First-principles data

crystal & symmetry & system & experimental value & functional & result \\
\hline
Mo$_5$CuAl$_2$ & P$\bar{4}$m2, no. 115 & point defect V$_\text{Al}$[0], 32-atom cell & - & HISS & density of states N(E) averaged over approximately E$_F$ ± 0.4 eV 0.416 states/eV per atom \\
Be$_3$Se$_2$S & C2/m, no. 12 & - & - & sX-LDA & calculated E$_g$ 3.7 eV \\
ScTiNi4AlGa & Imm2 & - & - & HSE06 & density of states N(E) averaged over approximately E$_F$ ± 0.4 eV 0.525 states/eV per atom \\
Zr3Al2O & P4132 & N substituting for O, 1 in 4 & - & WC & density of states N(E) averaged over approximately E$_F$ ± 0.4 eV 0.574 states/eV per atom \\
RuTlTeO6 & P312 & - & - & PBEsol & volume per atom 14 Å^3/atom \\
D024 TiPt3 & P63/mmc & - & - & LDA & calculated E$_g$ 0.0 eV \\
HfZrNb$_3$MoN$_6$ & Amm2, no. 38 & - & - & PBEsol & formation energy -1.3 eV per atom \\
BaAu$_2$InSn (110) & P4/nmm, no. 129 & 7.3 Å film & - & PBEsol & density of states N(E) averaged over approximately E$_F$ ± 0.2 eV 0.582 states/eV per atom \\
ilmenite-type zinc tin trioxide & R$\bar{3}$, no. 148 & - & band gap 3.7 eV (powder, optical absorption) & mTASK & calculated largest spacing between adjacent energy levels near the Fermi level 3.146 eV; calculated highest occupied to lowest unoccupied eigenvalue gap 3.146 eV \\
Na3LiNpO5 & Cm & - & - & PBEsol+SOC & largest on-site spin moment 0.963 μB; largest orbital moment magnitude on any atom 0.620 μB; ΔE$_{mix}$ vs. I4/m Na$_4$NpO$_5$ and I4/m Li$_4$NpO$_5$ 10.58 meV per atom \\
YTi2Ga2 & I4/mmm & (100) surface, 6.0 Å film & - & PBEsol & surface energy σ 1.8 J m⁻² \\
Sc4In3N7 & Imm2 & neutral H interstitial, 28-atom cell, from the pure elements & - & PET-OMat-S (machine-learned potential) & energy of formation 1.0 eV \\